First-principles data

| formula | symmetry | case | expt. | theory | result |
|---|---|---|---|---|---|
| OPb3Zr5 | P63/mcm | neutral Pb antisite on the Zr site (PbZr) (17-fold site), 36-atom simulation cell, with respect to the elemental phases | - | r2SCAN | formation energy E_f 2.24 eV |
| chalcopyrite CdGeP2 | I-42d | - | volume 22.15 Å³/atom (diffraction) | MACE-MPA-0 (machine-learned potential) | volume per atom 23.2 A^3/atom |
| γ-InSe | R3m | sheet, 3 layers | InSe (layered, R3m): band gap 1.25 eV (few layers, 300 K, photocurrent spectroscopy) | SCAN+rVV10 | calculated band gap 1.10 eV |
| Hf2Mg3Pd6Ti | Cmmm | - | - | HSE12 | D(E) averaged from about 0.4 eV below to about 0.4 eV above E_F 0.431 states/eV per atom |